crystal  space group  case  theory  volume [Å³/atom]  experimental value
TaLaCa2O6  R-3, #148  -  MACE-MPA-0 (machine-learned potential)  14.8  -
SnGe  Pmna  +1% uniaxial strain along [010]  DFT-HSE06  28.8  -
Cd2ZnS2Te  Imm2  -  DFT-r2SCAN  26.3  -
Ga6Sb3SeS2  C2/m  -  PET-OMAD-S (machine-learned potential)  20.8  -
Al5P3Bi2  R3m, #160  -  DFT-HSE06  24.6  -
Pd4Se  P-421c, #114  +3.6% [001] uniaxial strain  OFR2  15.6  -
Heusler SnCuRh2  -  -  SCAN  14.4  volume = 14.51 Å³/atom (diffraction)
Zn3MgS2Se2  R3m, #160  -  DFT (LDA)  20.9  -
ZnPdRhY  F-43m, #216  -  SevenNet-0 (machine-learned potential)  17.6  -
Ga3In3Ba4Si2  Imm2, #44  -  DFT-HSE06  30.8  -
MoTiZrN3  P312, #149  -  optB86b-vdW  10.6  -
Pd4Nb  I4/m, #87  biaxial ε∥ = -1%, (001) plane  DFT-PBEsol  14.8  -
Sc6In3P2N  C2/m  -  PET-OMat-S (machine-learned potential)  20.6  -
Al3P2As  I-4m2, #119  under 2 GPa pressure  PET-MAD-S 1.6 (machine-learned potential)  20.8  -
AlGeSb  P-3m1  -  HSE12s+SOC  27.6  -
AlCdAsTe  R3m, #160  -  mBEEF  28.2  -
Ba2CsO6I  R3, #146  -  DFT-r2SCAN  20.2  -
PdPtHf4  P4/mmm, #123  -  r²SCAN+SOC  19.2  -
PtCs2Cl2Br2  Pmm2, #25  -  DFT-HSE06  41.1  -
beryllium hydride  I-42d, #122  -  B1WC  7.6  BeH2 (Ibam): volume = 8.09 Å³/atom (diffraction)
GaInCu2S4  I-4, #82  +1.5% [110] uniaxial strain  PET-OMAD-S (machine-learned potential)  19.6  -
Mg2BN2Br  C2/c  -  B3LYP  15.8  -
scheelite-type scandium vanadate  -  biaxial ε∥ = +1.5%, (001) plane  WC  10.5  unstrained ScVO4 (I41/amd): volume = 11.72 Å³/atom (diffraction)
YLiSeTe  R3m, #160  -  DFT-r2SCAN  25.9  -
Na2ZnGeSe4  Pc  -  DFT-PBEsol  25.2  -
copper(II) oxide  P42/mmc, #131  -1.2% [001] uniaxial strain  DFT-r2SCAN  10.7  unstrained CuO (C2/c): volume = 10.13 Å³/atom (diffraction)
YGe2  P21/m  -  rev-vdW-DF2  21.7  -
Si3CSn2  Imm2, #44  biaxial ε∥ = +1.5%, (100) plane  HSE03  20.9  -
Rh5W2Mo  Amm2, #38  -  DFT-PBEsol  14.1  -
BrCl  Cmcm  -0.5% biaxial strain in the (100) plane  HSE06+D3  32.5  -
SnHf2S5Se  P3m1, #156  -  r²SCAN+D3(BJ)  23.0  -
GaAlNP  P1, #1  -  PET-MAD-S 1.6+D3(BJ) (machine-learned potential)  15.0  -